Simulation summary

| formula | symmetry | system | method | remark | result | experiment |
|---|---|---|---|---|---|---|
| AgAsSe2 | R-3m, No. 166 | - | DFT-PBEsol | - | cell parameter a 3.868 Å; c lattice constant 19.052 Å | a = 3.915, c = 20.376 Å (diffraction) |
| LaPd2As2 (lanthanum palladium arsenide) | I4/mmm, No. 139 | - | hybrid DFT (HSE06) | - | volume 19.4 Å³/atom | - |
| Eu3S4 (europium sulfide) | I-43d, No. 220 | - | r2SCAN+D4 | - | net magnetization 2.71 μB per atom | - |
| NiPS3 | C2/m, No. 12 | - | revPBE | it relaxed far from the starting structure | volume 27.0 Å³/atom | - |
| L10 PtHg | - | - | OFR2 | - | longitudinal elastic wave velocity 3.40 km s⁻¹; shear wave velocity 1.37 km s⁻¹; Θ_D 178 K | PtHg (tetragonally distorted cubic, P4/mmm): Debye temperature = 206 K (from recoil-free fraction, two-phase PtHg + Hg2Pt sample, 199Hg Mössbauer spectroscopy) |
| MoI2 (molybdenum iodide) | Cmce, No. 64 | - | optB86b-vdW | - | m_spin(Mo) 0.00 μB | - |
| wurtzite ZnS | - | geometry: r2SCAN | G0W0@HSE06 | - | calculated smallest direct band-gap energy E_g,dir 4.03 eV | band gap = 3.91 eV (2H, 2 K, gap at Gamma) |
| rock-salt VN | Fm-3m, No. 225 | - | PBE0 | - | m_spin(V) 1.35 μB | - |
| KYbSiS4 | P2_1, No. 4 | - | r2SCAN+D4 | - | cell parameter a 6.365 Å; lattice parameter b 6.579 Å; c lattice constant 8.464 Å; crystallographic angle β 107.63 deg | a = 6.316, b = 6.557, c = 8.571 Å (single crystal, 298 K, single-crystal X-ray diffraction, on the paper's own axes) |
| wurtzite InN | - | - | PBE0 | - | ΔH_f 0.05 eV per atom | formation enthalpy = -4.8 kcal/mol, or -0.104 eV/atom (298 K) |
| ilmenite NiTiO3 | R-3 | - | PBE0 | - | ΔH_f -2.55 eV per atom | formation enthalpy = -1202.4 kJ/mol (298 K) |
| Cu2MnAl Heusler alloy | Fm-3m, No. 225 | - | DFT-PBEsol | - | cell parameter a 5.842 Å | a = 5.96 Å (bcc, 298 K) |
| epsilon-FeSi | - | - | r2SCAN+rVV10 | - | elastic stiffness coefficient c33 377 GPa; elastic stiffness coefficient c44 142 GPa; elastic stiffness coefficient c66 142 GPa | C44 = 125.2 GPa (single crystal, 300 K) |
| brucite Mg(OH)2 | P-3m1 | - | revPBE+D3 | the highest of several in any direction | ω_LO(Γ) 3767 cm⁻¹ | - |
| xenotime TbPO4 | - | - | hybrid DFT (HSE06) | - | high-frequency dielectric constant 3.02 | - |
| B1 BaSe | - | - | r2SCAN+D3 | - | frequency of the q = 0 transverse optical mode 110 cm⁻¹ | zone-centre TO phonon = 100 cm⁻¹ |
| chalcopyrite ZnGeP2 | I-42d | on the r2SCAN structure | LC-ωPBE | - | calculated smallest direct band-gap energy E_g,dir 6.32 eV | smallest direct gap = 2.37 eV (chalcopyrite, 300 K, A transition, pseudodirect material) |
| spinel CdCr2Se4 | - | geometry: r2SCAN | hybrid DFT (HSE06) | - | calculated band gap 1.30 eV | band gap = 1.3 eV (spinel, 298 K, approximate) |
| calcite-type VBO3 | - | - | B3LYP | - | volume 9.2 Å³/atom | volume = 8.64 Å³/atom (diffraction) |
| CsGdZnTe3 | Cmcm | - | PBE0 | - | ΔH_f -1.31 eV per atom | - |
| Na2CdGe2S6 | Cc, No. 9 | - | optB88-vdW | - | volume 24.3 Å³/atom | volume = 23.99 Å³/atom (296 K, diffraction) |
| MgTe2O5 | Pbcn, No. 60 | - | hybrid DFT (HSE06) | - | ΔH_f -1.47 eV per atom | - |
| Nb2CAs MAX phase | - | - | B3LYP | - | bulk modulus B_0 206 GPa | bulk modulus = 224 GPa (295 K, synchrotron X-ray diffraction in a diamond anvil cell to 41 GPa) |
| defect stannite HgIn2Te4 | - | - | revPBE | - | ε_s 16.6 | static permittivity = 11.06 (defect stannite, single crystal, in the basal plane, 300 K, infrared reflectivity) |